Simulation summary

Q: What does r²SCAN give for intermetallic CrMoPt2Ni12 (Cmmm)?
A: The net magnetization is 0.41 μ_B/atom.

Q: What does LDA give for intermetallic Fe2Pt5Zn (I4/mmm) (magnetic ordering: ferromagnetic)?
A: The net magnetization is 0.82 μ_B/atom.

Task: estimate the GGA-PBEsol result for cobalt chromium antimonide (CoCrSb) (Pnma).
Answer: net magnetization 0.00 μ_B/atom

Task: estimate the GGA-PBEsol result for L12 VPt3 (at 1.5 GPa).
Answer: net magnetization 0.31 μ_B/atom
As measured, VPt3 (Cu3Au type, Pm-3m) at ambient pressure has a saturation moment per atom of 0.0253 μB (atomically ordered).

Task: estimate the LDA result for intermetallic HfCo6Sn (P4/mmm).
Answer: net magnetization 0.65 μ_B/atom

Task: estimate the LDA result for FeO (P63/mmc) (spins parallel).
Answer: net magnetization 1.98 μ_B/atom

Q: What does HSE give for magnesium vanadium oxide (MgVO3) (Cmcm) (ε_biax = +1.6% in the (100) plane)?
A: The net magnetization is 0.20 μ_B/atom.

Task: estimate the GGA-PBEsol result for Mn2Au3 (I4/mmm) (+2% biaxial strain in the (001) plane).
Answer: net magnetization 1.61 μ_B/atom

Q: What does GGA-PBEsol give for Gd3O2F4 (I4/mmm)?
A: The net magnetization is 2.26 μ_B/atom.

Task: estimate the rSCAN result for intermetallic MnCoFe2 (P4/mmm) (-0.75% [001] uniaxial strain).
Answer: net magnetization 1.97 μ_B/atom

Task: estimate the vdW-DF result for MnPtZn2 (I4/mmm) (at 3 GPa).
Answer: net magnetization 0.93 μ_B/atom

Task: estimate the TM result for manganese fluoride (MnF2) (I4/mmm).
Answer: net magnetization 0.00 μ_B/atom

Q: What does r²SCAN give for lanthanum titanium oxide (LaTiO3) (P3m1) (in the LaScO3 lattice)?
A: The net magnetization is 0.20 μ_B/atom.
Measurements on unstrained LaTiO3 (phase not stated) find a saturation moment per atom of 0.0014 μB (4.2 K, weak ferromagnet).

Task: estimate the HSE result for CoNi3Se4 (P-43m) (-0.5% biaxial strain in the (110) plane) (remark: doubtful).
Answer: net magnetization 0.13 μ_B/atom

Q: What does r²SCAN give for FeIr2Ga (Fm-3m) (at 6 GPa)?
A: The net magnetization is 1.12 μ_B/atom.

Q: What does r²SCAN give for chromium gold selenide (CrAuSe4) (P2/m) (spin-parallel state)?
A: The net magnetization is 0.50 μ_B/atom.

Task: estimate the HSE result for Re2Pt2Se5Te3 (P3m1).
Answer: net magnetization 0.41 μ_B/atom

Task: estimate the HSE result for intermetallic ScCo2Sn (P4/mmm) (ordering with P4/mmm symmetry, 33% of pairs unlike) (remark: doubtful).
Answer: net magnetization 0.44 μ_B/atom
Measurements on ScCo2Sn (Fm-3m) find a saturation moment per atom of 0.255 μB (at 4.2 or 5 K).

Q: What does GGA-PBEsol give for Mn2AlGa (P4/mmm)?
A: The net magnetization is 1.17 μ_B/atom.

Task: estimate the r²SCAN result for manganese cobalt silicide (Mn2CoSi) (F-43m).
Answer: net magnetization 2.12 μ_B/atom

Task: estimate the HSE result for strontium ruthenium oxide (SrRuO3) (Pnma).
Answer: net magnetization 0.40 μ_B/atom
In the lab, it shows a saturation moment per atom of 0.28 μB (orthorhombic distorted perovskite (GdFeO3 type), high-field magnetization).

Task: estimate the HSE12s result for AlNiO3 (R3c).
Answer: net magnetization 0.20 μ_B/atom

Q: What does r²SCAN give for intermetallic Co2NiGa (P4/mmm)?
A: The net magnetization is 0.83 μ_B/atom.

Task: estimate the PBEsol+SOC result for Sr2FeAsO6 (I4/m) (spins ferromagnetic).
Answer: net magnetization 0.50 μ_B/atom

Task: estimate the r²SCAN result for intermetallic Pt3Ni (P4/mmm) (-0.8% [001] uniaxial strain).
Answer: net magnetization 0.50 μ_B/atom

Q: What does HSE give for Co2B (I4/mcm) (remark: doubtful: the cells may differ in a second way, such as a distortion that only some of them made, so their differences needn't come from the stated change)?
A: The net magnetization is 0.97 μ_B/atom.
Experiment gives it a saturation moment per atom of 0.507 μB (printed per 3d atom).

Task: estimate the r²SCAN result for intermetallic FeCoPt (P6_3/mmc) (at 1.5 GPa).
Answer: net magnetization 1.72 μ_B/atom

Task: estimate the MS0 result for Ba2VInAl2S8 (P-42m).
Answer: net magnetization 0.14 μ_B/atom

Task: estimate the LDA result for bismuth chromium chloride (BiCrCl6) (C2) (spiral order, spins rotating in 120° steps).
Answer: net magnetization 0.00 μ_B/atom

Q: What does HSE give for VTi3S4Te4 (P3m1) (on the lattice of VSn3S4Te4)?
A: The net magnetization is 0.14 μ_B/atom.

Task: estimate the rev-vdW-DF2 result for CdCl2-type CoCl2 (R-3m).
Answer: net magnetization 1.00 μ_B/atom

Task: estimate the B1WC result for lanthanum gallium iron oxide (La4Ga3FeO12) (P-1).
Answer: net magnetization 0.25 μ_B/atom